Q: What does r²SCAN+D3(BJ) give for GaOBr (Pmmn)?
A: The bulk modulus is 46 GPa.

Task: estimate the DFT (LDA) result for Mg2InSbO6 (R3) (+2% uniaxial strain along [0001]).
Answer: theoretical band gap 2.32 eV

Task: estimate the DFT-HSE06 result for silver hydrogen difluoride (AgHF$_{2}$) (No. 194) (+2.4% biaxial strain in the (0001) plane, other dimensions held).
Answer: mean distance to the nearest neighbour 1.490 Å, shortest distance from F to its first shell of neighbours 1.135 Å and longest distance from F to its first shell of neighbours 1.135 Å

Task: estimate the DFT-PBEsol result for Fe2Mn (C2/m) (+3% uniaxial strain along [010], other dimensions held).
Answer: theoretical band gap 0.00 eV

Q: What does DFT-HSE06 give for Rb2ZrI3Br3 (R-3m) (at 2 GPa)?
A: The theoretical band gap is 2.64 eV.

Measurements on Nb2Al (P42/mnm) find a density of 6.9 g/cm³.
Task: estimate the DFT-r2SCAN result for Nb$_{2}$Al (No. 139).
Answer: density 6.760 g/cm³, mean distance to the nearest neighbour 2.844 Å, lattice constant a 3.449 Å, lattice constant c 8.790 Å and mean distance from the Al site to its 10 nearest neighbours 2.862 Å

Experimentally, C4H4N8O2 (P21/c) at ambient pressure has a volume of 10.03 Å³/atom (153 K, diffraction).
Task: estimate the r²SCAN+D4 result for C$_{4}$H$_{4}$N$_{8}$O$_{2}$ (No. 14) (at 4.5 GPa).
Answer: volume 8.4 Å³ per atom

Task: estimate the DFT-r2SCAN result for MnRh$_{2}$SO$_{8}$ (No. 10).
Answer: volume 9.4 Å³ per atom

Task: estimate the AM05 result for CaCuCl$_{4}$ (No. 140) (remark: doubtful: the smearing may have much effect on the result).
Answer: net magnetic moment 0.00 μB per atom

Q: What does optB88-vdW give for Au2InSn4 (R-3m)?
A: The theoretical band gap is 0.00 eV.

Q: What does TASK give for LuClAt$_{2}$ (No. 160)?
A: The mean electron effective mass is 0.68 electron masses.

Q: What does DFT-r2SCAN give for HfTiCu (No. 65)?
A: The volume is 16.9 Å³ per atom.